First-principles data

* TiSn3S8, sheet, on the lattice of ZrSn3S8: r2SCAN meta-GGA electron band mass 0.48 m_e
* zinc-blende AlP [F-43m], -0.8% uniaxial strain along [110]: r2SCAN meta-GGA lowest zone-center optical phonon frequency (negative if imaginary) 439.7 cm⁻¹, relative permittivity ε$_r$ (electronic contribution, averaged over directions) 7.322, long-wavelength index of refraction (isotropic average) 2.706 [experiment: unstrained AlP (zinc-blende, F-43m): electronic permittivity 7.5; unstrained AlP (zincblende, F-43m): refractive index 3 (298 K)]
* InI [Pm-3m]: r2SCAN meta-GGA elastic stiffness c44 5.09 GPa, Poisson's ratio ν$_H$ in the Hill approximation 0.342, polycrystalline longitudinal elastic wave velocity v$_l$ 2.327 km s⁻¹, v$_t$ (polycrystal) 1.141 km s⁻¹, Debye temperature (elastic) 114.0 K
* ordered In0.6Ga0.2Al0.2Sb [#1], P1 order with 47% unlike pairs: PET-OMat-S (machine-learned potential) formation energy -0.12 eV per atom
* triclinic GeIn$_8$O$_{16}$Si [P$\bar{1}$, triclinic], P = 6 GPa: DFT (PBEsol) (remark: doubtful) m$_h$* (harmonic average over directions) 4.966 m_e
* cubic La$_2$O$_6$TiZn [Fm$\bar{3}$m, cubic]: DFT (PBEsol) theoretical smallest direct gap 2.635 eV [experiment: La2O6TiZn (P21/c): band gap 3.9 eV (powder, diffuse reflectance)]
* hexagonal Na$_2$O$_4$VZn [P$\bar{6}$m2, hexagonal]: DFT (PBE) magnetization M 0.03 μ_B/atom
* hexagonal H$_3$LaO$_3$, at the lattice parameters of PrH$_3$O$_3$: DFT (PBE) mean nearest-neighbor separation 1.199 Å, average nearest-neighbor distance at the 15-coordinate La site 2.693 Å
* wurtzite CdTe: Stillinger-Weber (force field) (remark: without LO-TO splitting) ω$_{max}$(Γ) 204 cm⁻¹ [experiment: CdTe (F-43m): highest zone-centre phonon 141 cm⁻¹ (Raman scattering)]
* orthorhombic Mg$_2$O$_5$Zn$_3$ [Imm2, orthorhombic], +1% isotropic strain within the (010) plane: MACE-MPA-0+D3(BJ) (machine-learned potential) total energy per atom referenced to zero strain 1.676 meV atom⁻¹, average in-plane stress (σ$_{xx}$ + σ$_{yy}$)/2 (tensile > 0) 2.218 GPa
* HfPtSi [Pnma], +3.6% biaxial strain in the (001) plane: DFT (PBEsol) theoretical band-gap energy 0.00 eV
* tetragonal HfO$_8$SiZr$_2$ [I$\bar{4}$, tetragonal], P = 20 GPa: DFT (PBEsol) electron band mass 1.32 m_e